Within HSE06, La4PdO7 in C2/m (-4.5% uniaxial strain along [100], other dimensions held) is found to have a calculated band gap of 2.2 eV.

manganese disulphide (MnS2) in P6_3mc (ε_biax = -2.4% in the (0001) plane) was studied in HSE06, where its calculated band gap equals 0.0 eV. Measurements on unstrained MnS2 (Pa-3) find a band gap of 2.0 eV (approximate value quoted from Zhou et al.).

Within DD-r2SCANH, C3H20N4Se10 in Fmm2 is found to have a calculated band gap of 2.8 eV.

TiNbPd8 in P4/m (at 6 GPa) was studied in LDA, where its calculated band gap equals 0.0 eV.

the Hf-V-Cr-Mn compound Hf6VCrMn8 in I4/mmm (using the Ti6VCrMn8 cell parameters) was studied in PBEsol, where its calculated band gap equals 0.0 eV.

Within SCAN0, Hg2GeS4 in I-42m is found to have a calculated band gap of 2.8 eV.

the W-Mo compound W3Mo2 in Fmmm (-1.5% strain applied along the [001] axis) was studied in PBEsol, where its calculated band gap equals 0.0 eV.

Within PBE0, the lithium scandium bismuth oxide LiSc2BiO6 in R3 (R3 ordered phase, 25% dissimilar pairs) is found to have a calculated band gap of 4.6 eV.

Al1 As1 In3 P3 in Amm2 was studied in PBEsol, where its calculated band gap equals 0.6 eV.

Sn2Pt3S5Se5 in P3m1 was studied in HSE06+D3(BJ), where its calculated band gap equals 0.3 eV.

Within LDA, C6H16ClIN2Zn in C2/c (P = 3 GPa) is found to have a calculated band gap of 4.6 eV.

C26H12Se8 in P-1 was studied in DD-RSH-CAM, where its calculated band gap equals 2.8 eV.

VCo3 in P63/mmc (+3% biaxial strain in the (0001) plane) was studied in PBEsol, where its calculated band gap equals 0.0 eV.

Ga2 S1 Te1 in R3m (-3% strain applied along the [1-100] axis) was studied in GW (G0W0@r2SCAN), where its calculated band gap equals 1.6 eV.

C52H46Se4 in P-1 was studied in sX-LDA, where its calculated band gap equals 2.4 eV.

KO in Cmce (+1.5% uniaxial strain along [100]) was studied in HSE06, where its calculated band gap equals 4.0 eV.

Ge1 K1 O1 in I4/mmm (using the RbGeO cell parameters) was studied in PBEsol, where its calculated band gap equals 0.0 eV.

Within LDA, the titanium zirconium nitride TiZrN2 in P-6m2 is found to have a calculated band gap of 0.0 eV.

S2 Se2 Ti1 W1 in P3m1 was studied in LAK, where its calculated band gap equals 0.0 eV.

the lanthanum platinum selenide La4PtSe3 in Cmmm (ε = +1% along [010], all other strain components zero) was studied in v2-sregTM, where its calculated band gap equals 0.0 eV.

Within HSE06, the La-Cu-Bi compound La3Cu3Bi4 in I-43d (-1% strain applied along the [110] axis) is found to have a calculated band gap of 0.5 eV.

Within PBEsol+DMFT, MnPd4Au in P-1 is found to have a calculated band gap of 0.0 eV.

Within HSE06+D3(BJ), Ge1 Pd1 Se4 in P2/m (remark: doubtful) is found to have a calculated band gap of 0.3 eV.

Within LAK, Cl1 O4 Sb2 Y1 in P4/mmm is found to have a calculated band gap of 1.5 eV.